Calculated properties

## monoclinic WSnO₅ (Pm, No. 6)
r²SCANh results
calculated bandgap energy: 2.75 eV

## monoclinic SnZrTe₄ (P2/m, No. 10), two-dimensional (2D) nanosheet, 2 monolayers
rev-vdW-DF2 results
calculated bandgap energy: 0.00 eV

## tetragonal Ga₂NAs (P4̄m2, No. 115)
WC results
calculated bandgap energy: 0.00 eV

## (010) chalcostibite-type copper antimony diselenide surface, film 10.1 angstroms in thickness
DFT (PBEsol) results
calculated bandgap energy: 0.50 eV
measured: bulk CuSbSe2 (Pnma): band gap 1.09 eV

## monoclinic PtSnS₄ (P2/m, No. 10), two-dimensional (2D) nanosheet, 1 ML
HSE06@PBE results
calculated bandgap energy: 2.07 eV

## rhombohedral HfZnO₃ (R3c, No. 161)
HSE06@PBE results
calculated bandgap energy: 5.44 eV

## (001) monoclinic NiCoSi₄ surface (C2/m, No. 12), film 19.2 angstroms in thickness
DFT (LDA) results
calculated bandgap energy: 0.00 eV

## (010) orthorhombic TiNb₂C₃ surface (Immm, No. 71), film 4.4 angstroms in thickness
DFT (PBE) results
calculated bandgap energy: 0.00 eV

## alpha-sodium thiophosphate
HSE06@PBE results
calculated bandgap energy: 3.34 eV
measured: band gap 4.05 eV (powder, UV-vis diffuse reflectance)

## BiSbSeTe₂, two-dimensional (2D) nanosheet
SCAN results
calculated bandgap energy: 0.80 eV

## K2MgCrF6 (I4/mmm)
hybrid DFT (HSE06) results
calculated bandgap energy: 4.42 eV

## (001) orthorhombic bismuth selenochloride surface (Pnma, No. 62), film 15.0 angstroms in thickness
HSE06@PBE results
calculated bandgap energy: 2.37 eV

## (100) tetragonal NbNO surface (I4₁md, No. 109), film 3.9 angstroms in thickness
SCAN results
calculated bandgap energy: 2.19 eV
measured: NbNO (P21/c): band gap 2.3 eV (film, 40 nm, (100) face, absorption edge from transmittance and reflectance)

## CdCl2-type cobalt(II) chloride (R3̄m, No. 166), two-dimensional (2D) nanosheet, 1 ML
hybrid DFT (HSE06) results
calculated bandgap energy: 4.23 eV
measured: CoCl2 (R-3m): band gap 3.9 eV (film, 1 layer, scanning tunnelling spectroscopy at low temperature)

## (112̄0) rhombohedral Mg₃Hg₂S₄Se surface (R3m, No. 160), film 6.2 angstroms in thickness
hybrid DFT (HSE06) results
calculated bandgap energy: 2.62 eV

## (100) orthorhombic InNiPdSb surface (Pmn2₁, No. 31), film 7.3 angstroms in thickness
optB88-vdW results
calculated bandgap energy: 0.00 eV